Simulation summary

At the MS1 level, Ni₃Nb (Pm3̄n) shows a volume of 12 Å³ per atom. In the lab, Ni3Nb (Pmmn) shows a volume of 12.32 Å³/atom (diffraction).